DFT results

| formula | space group | case | method | remark | result | measured |
|---|---|---|---|---|---|---|
| Y<sub>2</sub>Ru<sub>3</sub>Cu | R-3m | +1.2% (0001) biaxial strain | r2SCAN | - | density of states within about 0.2 eV of the Fermi energy 1.046 states/eV per atom; energy relative to the unstrained structure 4.723 meV per atom; mean biaxial stress (tension positive) 3.464 GPa | - |
| C<sub>6</sub>H<sub>4</sub>INO | P2<sub>1</sub> | - | LDA | doubtful | hole effective mass (harmonic mean over directions) 3.788 m_e | - |
| C<sub>5</sub>H<sub>12</sub>Te<sub>4</sub> | I-4 | - | rVV10 | - | formation energy from the elements 0.1 eV atom⁻¹ | - |
| V<sub>3</sub>IrN | Pm-3m | - | LDA | - | density of states within about 0.2 eV of the Fermi energy 0.780 states/eV per atom | - |
| SrRh<sub>6</sub>Sn<sub>3</sub>Bi | P-6m2 | - | r2SCAN | - | formation energy from the elements -0.4 eV atom⁻¹ | - |
| Hf<sub>3</sub>PtSe<sub>8</sub> | P-1 | P-1 site ordering | PET-OMAD-S+D3(BJ) (machine-learned potential) | - | incompressibility 45 GPa | - |
| GeC | P6<sub>3</sub>/mmc | - | PET-MAD-S 1.6 (machine-learned potential) | doubtful: it includes the strain energy of another functional's geometry | formation energy from the elements 0.8 eV atom⁻¹ | - |
| NbTaAl | P63/mmc | - | PET-OMAD-S (machine-learned potential) | - | Hill shear modulus 62.65 GPa; E<sub>VRH</sub> 166.8 GPa; c<sub>11</sub> 267.4 GPa; c<sub>12</sub> 156.0 GPa; c<sub>13</sub> 65.21 GPa; c<sub>33</sub> 378.8 GPa | - |
| Mg<sub>2</sub>ScPt<sub>9</sub> | R-3m | - | MACE-MPA-0 (machine-learned potential) | - | Hill shear modulus 27.20 GPa; E<sub>VRH</sub> 77.52 GPa; c<sub>11</sub> 252.7 GPa; c<sub>12</sub> 143.9 GPa; c<sub>13</sub> 117.3 GPa; c<sub>33</sub> 292.2 GPa | - |
| Mg<sub>2</sub>TaN<sub>3</sub> | C2/c | uniaxial strain ε = +0.75% along [010] | r2SCAN | - | hole effective mass (harmonic mean over directions) 0.608 m_e; energy relative to the unstrained structure 0.226 meV per atom; tension-positive uniaxial stress 0.898 GPa | - |
| Ba<sub>2</sub>AlNbO<sub>6</sub> | Fm-3m | +2% (111) biaxial strain | DD-r²SCANH | - | computed VBM–CBM gap 5.1 eV | - |
| Hf<sub>2</sub>N<sub>2</sub>Se | P6<sub>3</sub>/mmc | +1.6% (0001) biaxial strain | WC | - | computed VBM–CBM gap 0.5 eV | - |
| AgTeO3 | P21/m | - | EV93 | - | computed minimum direct band gap 1.476 eV | - |
| LaCoPtSi<sub>2</sub> | P4/nmm | spin-restricted | OFR2 | - | density of states within about 0.2 eV of the Fermi energy 0.668 states/eV per atom | - |
| Lu<sub>3</sub>PBi<sub>2</sub> | P-3m1 | -1.5% (0001) biaxial strain | r2SCAN | - | a 4.125 angstrom; c-axis length 10.64 angstrom; crystal density 10.31 g cm⁻³; average nearest-neighbor distance 2.925 angstrom; distance from phosphorus to the closest atom in its first coordination shell 2.810 angstrom; longest P–X distance (X = first-shell neighbor) 2.810 angstrom | - |
| Cr<sub>5</sub>Al<sub>2</sub>C<sub>3</sub> | R-3m | - | SevenNet-l3i5 (machine-learned potential) | - | Hill shear modulus 69.11 GPa; E<sub>VRH</sub> 185.8 GPa; c<sub>11</sub> 274.1 GPa; c<sub>12</sub> 150.7 GPa; c<sub>13</sub> 155.2 GPa; c<sub>33</sub> 329.9 GPa | - |
| L12 Ni3Sn | Pm-3m | +1.2% uniaxial strain along [001] | MS-B86bl | doubtful: the average over energy may be far from the value at the Fermi level itself, and can even change the other way | density of states within about 0.2 eV of the Fermi energy 0.668 states/eV per atom | - |
| LiMnAs | P4/nmm | +1% biaxial strain in the (100) plane, other dimensions held | LDA | - | maximum atom-resolved spin moment 3.562 Bohr magnetons | unstrained LiMnAs (tetragonal, antiferromagnetic, P4/nmm): ordered moment = 3.72 μB (for Mn, 1.6 K, neutron powder diffraction) |
| U2Hf | P6/mmm | - | MS1 | - | V/N 19 Å^3/atom | - |
| MnCu<sub>5</sub>Sb | P4/mmm | - | HSE06 | doubtful: it includes the strain energy of another functional's geometry | formation energy from the elements 0.1 eV atom⁻¹ | - |
| SiGe4 | R-3m | +2% biaxial strain in the (11-20) plane | r2SCAN | - | V/N 23 Å^3/atom | - |
| Co<sub>3</sub>AgRu<sub>3</sub> | I4mm | - | PBEsol | - | V/N 13 Å^3/atom | - |
| Ba<sub>3</sub>MnSb<sub>2</sub>O<sub>6</sub> | P-3m1 | at 9 GPa | PBEsol+SOC | - | net magnetization 0.4 μ_B/atom | - |
| C<sub>10</sub>H<sub>6</sub>B<sub>2</sub>F<sub>4</sub>N<sub>4</sub> | C2/m | at 4 GPa | HSE06+D3(BJ) | - | computed VBM–CBM gap 4.8 eV | - |